DFT results

* Sn5Se6Te4 in P3m1: DFT (PBE) (remark: doubtful: it includes the strain energy of another functional's geometry) formation energy -0.20 eV atom⁻¹
* sodium indium oxide NaInO2 in No. 166, at a pressure of 5 GPa: PET-MAD-S 1.6+D3(BJ) (machine-learned potential) volume 11.6 Å³/atom
* As5In6P in No. 8: r2SCAN meta-GGA formation energy -0.39 eV atom⁻¹
* CdRuP2 in R3m: vdW-DF (remark: doubtful: the average over energy may be far from the value at the Fermi level itself, and can even change the other way) electronic density of states near the Fermi level (within about 0.2 eV) 0.884 states/eV per atom
* yttrium gallium nitride YGa5N6 in No. 8: GFN1-xTB (tight binding) (remark: without LO-TO splitting) top zone-centre optical mode 594 cm^-1
* post-perovskite CaIrO3, ε_biax = -1% in the (001) plane: DFT (PBE) a-axis length 3.177 Å, unit-cell parameter b 9.754 Å, lattice constant c 7.399 Å, mass density 8.119 g/cm3, mean distance to the closest neighbouring atom 2.081 Å, d_min(Ca–first shell) 2.316 Å [lab value: CaIrO3 (Cmcm): a = 3.143, b = 9.882, c = 7.302 Å (diffraction, on the paper's own axes)]
* PbSi4CGe4 in Imm2, +3% biaxial strain in the (001) plane: PET-MAD-S 1.6 (machine-learned potential) E(ε) − E(0) 14.11 meV/atom, mean in-plane stress σ_∥ (positive = tensile) 3.556 GPa
* rutile GeO2 in No. 136: DFT (PBEsol) orientationally averaged effective hole mass (harmonic average) 1.309 m0
* molybdenum chromium nitride Mo3CrN4 in No. 12: HSE06 hybrid DFT maximum spin magnetic moment on a single atom 2.255 μ_B
* HfLa2N2O2 in No. 187: r2SCAN meta-GGA orientationally averaged effective hole mass (harmonic average) 0.648 m0
* Mg3ZnO4 in P3m1: DFT (PBEsol) theoretical band-gap energy 2.14 eV
* niobium titanium oxide Nb3TiO8 in No. 12, ε_biax = -3% in the (001) plane: DFT (PBE) (remark: doubtful) maximum spin magnetic moment on a single atom 0.073 μ_B